Simulation summary

compound	space group	case	theory	result	measured
trigonal Cd2Hg2SSe3	P3m1	-	HSE	calculated Eg (direct) 0.630 eV	-
orthorhombic LaSO	Cmce	-1.2% biaxial strain in the (010) plane	r²SCAN	calculated Eg (direct) 2.432 eV	-
hexagonal diamond Si	P6_3/mmc	+0.75% shear strain between [0001] and [1-100]	HSE	calculated Eg (direct) 1.680 eV; reciprocal of the direction-averaged inverse hole effective mass 0.260 m_0; strain energy 0.191 meV per atom; shear stress τ 0.405 GPa	Si (Fd-3m): smallest direct gap 3.29 eV (at 300 K, by electroreflectance, on a single crystal); unstrained Si (Fd-3m): hole mass 0.5 m_e (density-of-states)
tetragonal MgTe	I4/m	-	HSE	calculated Eg (direct) 2.419 eV	MgTe (F-43m): band gap 3.6 eV
wurtzite BeO	-	+5.4% shear strain between [11-20] and [1-100]	GGA-PBEsol	calculated Eg (direct) 7.430 eV	unstrained BeO (P63mc): band gap 10.6 eV
tetragonal KLaSn2O6	P4/mmm	-	HSE06@PBE	calculated Eg (direct) 3.754 eV	-
tetragonal Ag2AlGaSe4	I-4	-	GGA-PBEsol	calculated Eg (direct) 0.649 eV	-
rhombohedral CdGa4As4Se	R3m	+3% uniaxial strain along [11-20], other dimensions held	HSE	calculated Eg (direct) 0.887 eV; strain energy 7.631 meV per atom; uniaxial normal stress (compression negative) 3.538 GPa	-